Simulation summary

Calculations on Fr$_2$LuAgI$_3$Br$_3$ (space group No. 42) with DFT-PBEsol yield a computed bandgap of 2.2 eV.
With HSE06+D3, we obtain for hafnium(IV) selenide (HfSe$_2$) (space group No. 166) (at 4 GPa) a computed lowest direct band-gap energy E$_{dir}$ of 2.066 eV. Experimentally, HfSe2 (1T, P-3m1) at ambient pressure has a smallest direct gap of 2.02 eV (reflectivity).
Calculations on TaSi$_2$C$_3$ (space group No. 44) with DFT-PBEsol yield a bulk modulus K of 210 GPa.
Calculations on BaBiO$_2$I (space group No. 107) (+2.25% [100]/[001] shear strain) with DFT-r2SCAN yield an average distance from each atom to its closest neighbor of 2.600 angstrom, a distance from bismuth to the closest atom in its first coordination shell of 2.252 angstrom and a largest Bi–ligand distance in the first coordination shell of 2.281 angstrom.
Calculations on chalcostibite copper antimony disulphide ([100] axis strained uniaxially by -1.5%) with DFT-PBEsol yield an atomic volume of 20 Å^3/atom. In experiments on unstrained CuSbS2 (Pnma), the volume is 20.69 Å³/atom (diffraction).
With DFT (LDA), we obtain for WHfS$_4$ (space group No. 187) a density of states N(E) averaged over approximately E$_F$ ± 0.2 eV of 0.216 states/eV per atom.
Calculations on Be4TeO7 (space group F-43m) with DFT-PBEsol (remark: without LO-TO splitting) yield a highest-frequency Γ mode without LO–TO splitting of 965 1/cm.
With DFT-PBEsol, we obtain for ScGaAl2N4 (space group P3m1) an effective mass of electrons of 0.94 m_e.
With SG4, we obtain for tantalum monophosphide (TaP) (space group No. 109) ([110] axis strained uniaxially by -1.6%) an E$_{strain}$ of 5.489 meV atom⁻¹ and a uniaxial stress (+ tensile, − compressive) of -7.089 GPa.
With DFT-HSE06, we obtain for NbPd (space group No. 129) a c$_{13}$ of 154.2 GPa, a c$_{33}$ of 283.1 GPa, a c$_{44}$ of 103.3 GPa and a Poisson's ratio (Hill) of 0.411.
Calculations on Nb$_3$AlC$_2$ (space group No. 194) with AM05 yield a density of states N(E) averaged over approximately E$_F$ ± 0.4 eV of 0.283 states/eV per atom.
With rMS-RPBEl, we obtain for CaMg$_2$Ag$_3$ (space group No. 123) a density of states N(E) averaged over approximately E$_F$ ± 0.2 eV of 0.377 states/eV per atom.